Simulation summary

Formula, Symmetry, Method, Formation energy [eV per atom], experiment
Ca7Au3, #61, DFT (r2SCAN), -0.59, -
SrCo2(AsO4)2, #110, r2SCAN+U, -1.84, -
Ta2NbC3, #71, DFT (r2SCAN), -0.67, -
SrWO4, P4/nbm, DFT (r2SCAN), -2.84, "SrWO4 (I41/a): formation enthalpy = -1639 kJ/mol (298 K, Barin's thermochemical tables)"
Cd8Zn3TcTe12, #1, r2SCAN+rVV10, -0.40, -
CeCu6Si2, P4/mmm, DFT (r2SCAN), -0.29, -
Sc3RuSi3, #62, DFT (r2SCAN), -0.92, -
AgZnGaS3, #122, HSE06+D3, -0.72, -
FeSi-type RuSi, -, r2SCAN+rVV10, -0.66, RuSi (phase not stated): formation enthalpy = -67 kJ/mol (298 K)
Pd7In5, #12, DFT (r2SCAN), -0.49, -
BaY2Se3, #164, r2SCAN+rVV10, -2.15, -
BaCaTi2O6, #107, DFT (r2SCAN), -3.38, -